We ran r2SCAN+rVV10 on TiNbCu in I4mm (element: Cu) and found that its principal component of the electric field gradient at the copper nucleus is -3.24 10²¹ V/m², its copper quadrupole asymmetry parameter is 0.00, its ⁶³Cu quadrupole coupling constant is 17.24 MHz and its ν_NQR(⁶³Cu) is 8.62 MHz.
We ran r²SCAN on Zn2Si3P4 in I4_1/amd, tetragonal and found that its V/N is 19.1 Å3/atom.
When LuPt2Si in Pnma, orthorhombic is calculated with r²SCAN, the spin polarization of the current (negative for minority spin) is 0.0 %, the smallest principal plasma frequency is 2.50 eV, the largest principal plasma frequency is 3.45 eV, the resistivity scaling figure of merit ρ_0 × λ is 22.5 10⁻¹⁶ Ω m², the resistivity–mean free path product along the most favorable axis is 18.6 10⁻¹⁶ Ω m² and the worst-axis ρλ product is 35.9 10⁻¹⁶ Ω m².
We ran r²SCAN on NaLu2AgO4 in P-3m1, trigonal and found that its V/N is 14.3 Å3/atom.
We ran r²SCAN on LaIn3 in Pm-3m and found that its ρ(300 K) is 17.4 uOhm cm. Experiment gives LaIn3 (Pm-3m) a resistivity of 15.7 μΩ cm (AuCu3 type, single crystal, 300 K, four-probe dc).
When tungstic oxide in P4/nmm, tetragonal is calculated with r2SCAN+D4, the theoretical density is 6.94 g/cm³ and the E_compound − E_competing phases is 13 meV atom⁻¹. In experiments on WO3 (P21/c), the density is 7.16 g/cm³ (specific gravity).
We ran r²SCAN on Ce3MgAlS7 in P6_3, hexagonal and found that its R(58.4 nm) from TDDFT is 4.7 %, its R(30.4 nm) from TDDFT is 0.61 %, its absorption length at 58.4 nm (TDDFT) is 14.6 nm, its absorption length at 30.4 nm (TDDFT) is 66.5 nm and its 1/e absorption depth at 30.4 nm normalised to that at 58.4 nm is 4.6.
When Cs2LiTaS4 in Fddd, orthorhombic is calculated with r²SCAN, the magnetic moment is 0.00 Bohr magnetons per atom.
We ran r2SCAN+rVV10 on ordered Mg0.5Zn0.5O in F-43m, cubic and found that its theoretical density is 4.31 g/cm³, its E_compound − E_competing phases is 82 meV atom⁻¹ and its E_coh is 4.56 eV atom⁻¹.
We ran r2SCAN+rVV10 on SrCdGeSe4 in Ama2 and found that its theoretical density is 5.05 g/cm³, its E_compound − E_competing phases is -22 meV atom⁻¹ and its E_coh is 3.65 eV atom⁻¹.
We ran rev-vdW-DF2 on GeMo2Te5 in P3m1, trigonal and found that its V/N is 26.6 Å3/atom.
When Li3MgCd2P3 in Imm2, orthorhombic is calculated with TASK, the calculated difference between the minimum direct gap and the fundamental gap with the TASK functional is 0.21 eV.
When niobium dioxychloride in Pnma, orthorhombic is calculated with r2SCAN+rVV10, the ε_s is 20.8.
When cesium orthoarsenate in Imm2, orthorhombic is calculated with PBE0, the V/N is 24.4 Å3/atom. Measurements on Cs3AsO4 (Pnma) find a volume of 23.30 Å³/atom (diffraction).
When LaSbS3 in Pna2_1, orthorhombic is calculated with r²SCAN, the formation energy from the elements is -1.39 eV atom⁻¹.
We ran r2SCAN+rVV10, from the optical spectrum on KTlGe in P4_2/mmc, tetragonal and found that its ħω_p (Drude) is 6.41 eV.
We ran r2SCAN, from the optical spectrum on CaAu in Pm-3m, cubic and found that its ħω_p (Drude) is 6.98 eV.
We ran r²SCAN on LaTc2Ga2C in P4/mmm and found that its V/N is 16.4 Å3/atom.
When anhydrous sodium sulfate in C2, monoclinic is calculated with r²SCAN, the V/N is 13.6 Å3/atom. When Na2SO4 (Cmcm) is measured, the volume is 12.57 Å³/atom (diffraction).
When GeF3 in P21/c is calculated with a symmetry test for polarity (on r2SCAN's structure), the intrinsic coercive field is 0.0 MV/cm.
We ran r2SCAN+U on delafossite silver iron oxide in R-3m, rhombohedral and found that its theoretical density is 6.51 g/cm³ and its E_compound − E_competing phases is -30 meV atom⁻¹. As measured, it has a density of 6.39 g/cm³ (delafossite, single crystal, Berman balance in toluene).
We ran r²SCAN on CsLa2CuSe4 in Cmcm, orthorhombic and found that its calculated band gap is 1.23 eV.
We ran a learned potential, harmonic, on a structure that the potential relaxed and DFT didn't on TlCaF3 in R-3, rhombohedral and found that its lowest zone-center optical phonon frequency (MLIP, imaginary shown as negative) is 42 cm-1, its MLIP highest zone-center phonon frequency without the non-analytical correction is 361 cm-1, its phonon ω_min over cell-doubling q (ML potential, < 0 if imaginary) is 22 cm-1, its wavenumber of the largest imaginary mode from a machine-learned force field (written as negative, 0 if absent) is 0 cm-1, its upper limit of the phonon spectrum predicted by an ML potential is 445 cm-1 and its average phonon frequency from a machine-learning interatomic potential is 191 cm-1.
When TaMo in Cmmm, orthorhombic is calculated with PBEsol, the ρ(300 K) is 5.6 uOhm cm.
We ran r2SCAN, averaged at 300 K on ordered In0.25Ga2.75BO6 in Pm, monoclinic and found that its direction-averaged hole mass is 4.52 m_0.
When A15 Mo3Al is calculated with PBEsol with the coupling to phonons, the linear specific heat coefficient is 4.82 mJ/(mol K²).
We ran r²SCAN on PbPdTe in P2_13, cubic and found that its formation energy from the elements is -0.38 eV atom⁻¹.
We ran r²SCAN on LaNi2N2 in I-4m2, tetragonal and found that its formation energy from the elements is -0.45 eV atom⁻¹.
When Li5Cd in P-62m, hexagonal is calculated with r²SCAN, the magnetic moment is 0.00 Bohr magnetons per atom.
When SrMg2Sb2 in P-3m1, trigonal is calculated with a calculation of masses (PBEsol's bands fitted to HSE06's, without spin-orbit coupling), the n-type Fermi surface complexity factor N_v*K* from HSE06 is 6.4, the HSE06 electron DOS mass is 1.06 m_0, the smallest principal electron effective mass (HSE06) is 0.22 m_0, the HSE06 electron effective mass along the heaviest direction is 1.28 m_0, the minimum vertical separation between the two lowest conduction bands near the CBM (HSE06) is 1.17 eV and the assured n-type complexity factor calculated with the HSE06 hybrid functional is 6.4.
We ran PBEsol on UFe2SiC in Cmcm (wavelength: 450, thickness: 10) and found that its chroma √(a*² + b*²) is 8, its solar absorptance of a flat surface is 42 %, its visible light transmittance of a film 10 nm thick is 22 %, its width of the photon-energy range with indefinite permittivity is 0.00 eV and its variation of reflectance R with polarisation at 450 nm is 12 points.
We ran G₀W₀@r2SCAN on K2ZnO2 in Ibam, orthorhombic and found that its G0W0-corrected r2SCAN minimum direct band gap is 4.50 eV and its difference between the direct and fundamental band gaps (G0W0 from r2SCAN) is 0.00 eV.